Computed values

| Formula | Space group | Functional | Calculated smallest direct band-gap energy Eg,dir [eV] | Calculated energy gap including spin-orbit interaction [eV] | measured |
|---|---|---|---|---|---|
| TeO3 | P321, #150 | hybrid DFT (HSE06) | 2.21 | 2.19 | TeO3 (R-3c): optical gap = 3.1 eV (at an unstated temperature, by diffuse reflectance) |